tetragonal AlScZr2 (P4mm, tetragonal)
functional: MACE-MPA-0 (machine-learned potential)
cell volume per atom: 21 Å3/atom

rhombohedral Mn2GaB6 (R-3m, rhombohedral)
functional: DFT (PBEsol)
formation energy per atom: 0.0 eV/atom

TaMnCoGa (F-43m)
functional: DFT (PBEsol)
cell volume per atom: 13 Å3/atom

cubic TaW2Ru (F-43m, cubic)
functional: DFT (PBEsol)
cell volume per atom: 16 Å3/atom

trigonal K3NaMoWO8 (P3m1, trigonal), -0.5% uniaxial strain along [11-20]
functional: SCAN0
calculated direct gap E_g,dir: 7.390 eV

CuAu-ordered copper indium selenide, +1.5% biaxial strain in the (001) plane
functional: DFT (PBEsol)
remark: without LO-TO splitting
highest-frequency Γ mode without LO–TO splitting: 201 cm-1
measured: unstrained CuInSe2 (I-42d): highest zone-centre phonon = 212 cm⁻¹ (unpolarised far-infrared reflectivity)

HgZnS2 (Pmn21)
functional: HSE06 hybrid DFT
unit cell dimension a: 3.987 Å
cell parameter along the b axis: 8.038 Å
lattice parameter c: 5.672 Å
density: 6.031 g/cc
mean distance to the closest neighbouring atom: 2.397 Å

cubic Ba4Te3O (Pm-3m, cubic)
functional: HSE06 hybrid DFT
bulk modulus: 33 GPa

monoclinic AgAuInAlS2Se2 (C2, monoclinic)
functional: LAK
remark: doubtful
hole effective mass m_h* harmonically averaged over directions: 1.286 m_0

tetragonal copper(II) oxide (CuO) (P42/mmc, tetragonal), -2.4% uniaxial strain along [100]
functional: DFT (PBEsol)
cell volume per atom: 11 Å3/atom
measured: unstrained CuO (C2/c): volume = 9.85 Å³/atom (diffraction)

monoclinic Sr3Ca5N4Se (Cm, monoclinic)
functional: HSE06 hybrid DFT
cell volume per atom: 24 Å3/atom

tetragonal ordered Mg0.6Zn0.4Se (I-4m2, tetragonal), +3% uniaxial strain along [110]
functional: r2SCAN+D3(BJ)
static k value: 8

tetragonal TiTa2Cr (P4/mmm, tetragonal)
functional: DFT-LDA
cell volume per atom: 15 Å3/atom

marcasite-type iron diselenide, at 2 GPa
functional: DFT (PBEsol)
cell volume per atom: 16 Å3/atom
measured: FeSe2 (Pnnm) at ambient pressure: volume = 16.51 Å³/atom (148 K, diffraction)

monoclinic ZrV2S2Se4 (C2, monoclinic)
functional: r2SCAN+rVV10
formation energy per atom: -1.1 eV/atom

Hf3SeS (Cmcm)
functional: PET-OMat-S (machine-learned potential)
lowest zone-center optical phonon frequency (negative if imaginary): 57.93 cm-1

Hf2Ti2Se5S3 (P1)
functional: r2SCAN+rVV10
density: 5.744 g/cc
mean distance to the closest neighbouring atom: 2.510 Å
unit cell dimension a: 6.236 Å
cell parameter along the b axis: 7.040 Å
lattice parameter c: 7.071 Å
mean S–neighbor distance (3 nearest neighbors): 2.482 Å

CrB-type niobium monoboride
functional: AM05
calculated energy gap: 0.0 eV
measured: band gap = 0 eV (B_f, a metal, no gap)

MoAlB4 (P6/mmm), -2.4% uniaxial strain along [1-100], other dimensions held
functional: HSE06 hybrid DFT
remark: without LO-TO splitting
highest-frequency Γ mode without LO–TO splitting: 974 cm-1

Ca2FeO3 (Immm)
functional: r2SCAN meta-GGA
remark: not the ground state
formation energy per atom: -2.5 eV/atom

Mg2AgGaS4 (I-42m)
functional: r2SCAN meta-GGA
cell volume per atom: 22 Å3/atom

rhombohedral KBa2AgBr6 (R3, rhombohedral)
functional: DD-RSH-CAM
calculated direct gap E_g,dir: 6.459 eV

AgCuAl2 (I-4m2)
functional: HSEsol
remark: without LO-TO splitting
highest-frequency Γ mode without LO–TO splitting: 316 cm-1

tetragonal Al2Se5 (I4/m, tetragonal)
functional: SCAN+rVV10
remark: doubtful
hole effective mass m_h* harmonically averaged over directions: 0.697 m_0